r2SCAN gives BiNi6V (P4/mmm) an atomic volume of 12.3 Å³ per atom.
mBEEF predicts that Fe3Mn2 (Fmmm) has a calculated E_gap of 0.00 eV.
Measurements on unstrained AlPO4 (P3121) find a volume of 12.89 Å³/atom (diffraction). r2SCAN+D3(BJ)-ATM predicts that AlPO4 (P21) ((001) plane strained biaxially by -2.4%) has an atomic volume of 14.2 Å³ per atom.
LDA gives In4PTe3 (Pm-3m) (remark: doubtful: the cell and its end members may not have kept one structure) a mixing energy relative to InTe and InP in the Fm-3m structure of 84.35 meV/atom.
LDA predicts that ordered Al0.5Ga0.5Te0.25Se0.5S0.25 (Pm) has a calculated E_gap of 1.01 eV.
AM05 gives MgTiF6 (Fm-3m) a G_Hill of 40.59 GPa, an E_Hill of 104.0 GPa, a single-crystal elastic constant C11 of 193.0 GPa, a single-crystal elastic constant C12 of 22.52 GPa and a single-crystal elastic constant C44 of 23.44 GPa.
TPSS predicts that InNiRuSc (F-43m) has an enthalpy of formation of -0.38 eV per atom.
When unstrained PtGe2 (Pnnm) is measured, the volume is 17.39 Å³/atom (diffraction). HSE06 gives PtGe2 (Pnnm) (-2% biaxial strain in the (001) plane) an atomic volume of 17.3 Å³ per atom.
HSE06 gives In3Zn3Co3Zr2Hf (Imm2) ((001) plane strained biaxially by +1%) (remark: doubtful: the gap is so narrow that the bands may be crossed or inverted) a calculated direct band gap of 0.376 eV.
r2SCAN gives ordered Hf0.5Zr0.5O2 (I41/a) (remark: without LO-TO splitting) a highest-frequency Γ mode without LO–TO splitting of 712 cm-1.
PBEsol gives MoNb (Fd-3m) a calculated E_gap of 0.00 eV.
PBEsol gives GaNb2C MAX phase (P63/mmc) ((10-10) plane strained biaxially by +0.8%) a frequency of the lowest Γ-point optical mode (negative values denote imaginary frequencies) of 80.71 cm-1.
r2SCAN predicts that ordered LiInTe0.5Se1.5 (C2) has a frequency of the lowest Γ-point optical mode (negative values denote imaginary frequencies) of 58.56 cm-1.
GAM gives In2NSb (P3m1) an atomic volume of 25.1 Å³ per atom.
In experiments on unstrained SiC (27-layer polytype, R3m), the volume is 10.34 Å³/atom (diffraction). LDA predicts that SiC (P-6m2) (-1% uniaxial strain along [0001]) has an atomic volume of 12.9 Å³ per atom.
r2SCAN gives SnCdMgS3 (P3m1) ((11-20) plane strained biaxially by +0.5%) an atomic volume of 21.0 Å³ per atom.